When Mg0.5Zn0.5O (alloy, P63mc) is measured, the band gap is 4.5 eV (film).
Q: What does HSE06@PBE give for ordered Mg0.5Zn0.5O (Pm)?
A: The theoretical min. direct gap is 3.574 eV.

Q: What does GGA-PBE give for LiAuO (Fddd) (at 15 GPa)?
A: The mean atomic volume is 11 A^3/atom.

Q: What does rev-vdW-DF2 give for Mn5FeSn2 (Amm2) (+1.2% biaxial strain in the (010) plane)?
A: The net magnetic moment μ is 1.3 μB/atom.

Task: estimate the GGA-PBEsol result for CeCo2Ge2 (I4/mmm).
Answer: net magnetic moment μ 0.1 μB/atom

Q: What does PET-MAD-S 1.6 (machine-learned potential) give for a two-dimensional crystal of BiSbSeTe2 (+2% biaxial strain in its plane)?
A: The strain energy is 5.275 meV per atom and the average in-plane stress σ_2D (+ tensile, − compressive) is 1.277 N/m.

Q: What does MACE-MPA-0 (machine-learned potential) give for ordered Na0.5Li0.5CuSe (P4mm) (+3% uniaxial strain along [001])?
A: The mean atomic volume is 19 A^3/atom.

Task: estimate the GGA-PBE result for NiSi2 (Fm-3m) (-1.5% uniaxial strain along [110]).
Answer: density of states N(E) averaged over approximately E_F ± 0.2 eV 0.303 states/eV per atom, mean magnitude of the group velocity on the Fermi surface 6.750 10⁵ m/s, strain energy 1.153 meV per atom and longitudinal stress in uniaxial tension (+) or compression (−) -1.976 GPa

When unstrained PbFe0.5Nb0.5O3 (alloy, rhombohedral perovskite, R3) is measured, the ordered moment is 0.8 μB (polycrystal, for Fe, 77 K, neutron diffraction).
Task: estimate the SCAN result for Pb2FeNbO6 (P4/mmm) (+1.6% biaxial strain in the (001) plane).
Answer: density of states N(E) averaged over approximately E_F ± 0.2 eV 0.092 states/eV per atom, spin polarization near E_F -55.23 % and maximum site-projected spin moment 4.135 μB

Task: estimate the PET-OMat-S (machine-learned potential) result for Cs2AgCrCl6 (P-3m1).
Answer: lowest ω_opt(Γ) (< 0 if imaginary) 36.71 cm^-1

Q: What does GGA-PBE give for FeZn13 (C2/m) (+1.5% shear strain between [100] and [010])?
A: The density of states N(E) averaged over approximately E_F ± 0.4 eV is 0.295 states/eV per atom.

Q: What does GGA-PBE give for YLuSi2O7 (C2) (+1.6% uniaxial strain along [001], other dimensions held) (remark: doubtful)?
A: The hole conductivity effective mass (directional harmonic mean) is 2.708 m_e.

As measured, In2Se3 (beta' (monoclinic, layered), C2/m) has a bulk modulus of 41.7 GPa (powder, synchrotron XRD in diamond anvil cell).
Q: What does DFT-LDA give for β-In2Se3?
A: The B_0 is 44 GPa.

Task: estimate the GGA-PBE result for ScBi2RuO6 (R3).
Answer: theoretical energy band gap 0.0 eV

Q: What does B3LYP give for CoZnTe2 (P-4m2)?
A: The theoretical energy band gap is 2.2 eV.

Q: What does GGA-PBEsol give for Ru2Ni (Fm-3m)?
A: The E_form is 0.8 eV/atom.

Q: What does GGA-PBE give for ErCoSi (Pnma)?
A: The mean atomic volume is 16 A^3/atom.

Task: estimate the PBE0@PBE result for ordered Sn0.5Ge0.5N (Ima2) (+1% biaxial strain in the (001) plane) (remark: doubtful: the step to a band edge, which was taken from another method's bands, may not hold here).
Answer: theoretical energy band gap 2.2 eV

Task: estimate the PET-OMat-S (machine-learned potential) result for MnZn (Pm-3m).
Answer: Hill shear modulus 30.19 GPa, Hill-averaged Young's modulus 81.06 GPa, elastic stiffness coefficient c11 86.92 GPa, elastic stiffness coefficient c12 85.07 GPa, elastic stiffness coefficient c44 96.22 GPa and ν_H 0.342

Q: What does EAM (force field) give for Co4Cu3Al7 (P3m1) (+1.6% uniaxial strain along [11-20], other dimensions held) (remark: doubtful: it relaxed to a cell whose proportions differ from the given one's by over 8%)?
A: The strain energy is 1.451 meV per atom and the longitudinal stress in uniaxial tension (+) or compression (−) is 2.078 GPa.

Task: estimate the GGA-PBE result for In2Al3NP4 (Cm) (+2% biaxial strain in the (010) plane).
Answer: theoretical min. direct gap 0.445 eV

Q: What does GGA-PBE give for Y2Fe14Ga3C2 (C2/m)?
A: The net magnetic moment μ is 1.2 μB/atom.

In the lab, unstrained SiC (3C, F-43m) shows a Debye temperature of 1200 K. In the lab, unstrained SiC (cubic, F-43m) shows a longitudinal speed of sound of 11.2 km/s. In the lab, unstrained SiC (phase not stated) shows a transverse speed of sound of 7.8 km/s (ceramic, armour-grade tile, density 3.154 g/cm3, ultrasonic). In the lab, unstrained SiC (β, F-43m) shows a Poisson's ratio of 0.17.
Q: What does r2SCAN meta-GGA give for SiC (F-43m) (on the lattice of GeC)?
A: The ν_H is 0.031, the longitudinal acoustic velocity (polycrystalline average) is 11.04 km s⁻¹, the polycrystalline shear wave velocity is 7.685 km s⁻¹ and the Debye characteristic temperature from elastic data is 1088 K.

Q: What does GGA-PBEsol give for Ti2NbVO8 (Pmmm) (+2% biaxial strain in the (100) plane, other dimensions held)?
A: The net magnetic moment μ is 0.1 μB/atom.

Task: estimate the PBE+U result for SrFeTaO5 (C2/c).
Answer: E_form -2.9 eV/atom

Task: estimate the r2SCAN meta-GGA result for WMoN2 (Pmma) (+2% uniaxial strain along [010]).
Answer: distance from molybdenum to the furthest atom in its first coordination sphere 2.200 Å and average Poisson strain -0.486 %

Task: estimate the rev-vdW-DF2 result for ZrSSe (P6_3mc) (at 1 GPa).
Answer: density of states N(E) averaged over approximately E_F ± 0.2 eV 0.248 states/eV per atom

Task: estimate the GGA-PBEsol result for Sc2V2NiAu (P4/mmm).
Answer: density of states N(E) averaged over approximately E_F ± 0.2 eV 1.036 states/eV per atom

Task: estimate the MACE-MPA-0 (machine-learned potential) result for Ca3Ag8 (Im-3m).
Answer: E_form -0.2 eV/atom

Q: What does GGA-PBE give for L12 LaPd3 (Pm-3m) (remark: without LO-TO splitting)?
A: The top zone-centre optical mode is 147 cm^-1.

Task: estimate the GGA-PBEsol result for AuZn3 (Pm-3m).
Answer: elastic stiffness coefficient c44 25.47 GPa, ν_H 0.402, longitudinal acoustic velocity (polycrystalline average) 3.676 km s⁻¹, polycrystalline shear wave velocity 1.489 km s⁻¹ and Debye characteristic temperature from elastic data 205.3 K

Task: estimate the LDA+SOC result for PtPdZn2 (Pmmm) (+2% biaxial strain in the (001) plane).
Answer: DOS at the Fermi level 0.202 states/eV per atom and mean magnitude of the group velocity on the Fermi surface 10.34 10⁵ m/s

Task: estimate the HSE06@PBE result for AsNbO4 (Pmn21).
Answer: theoretical energy band gap 4.3 eV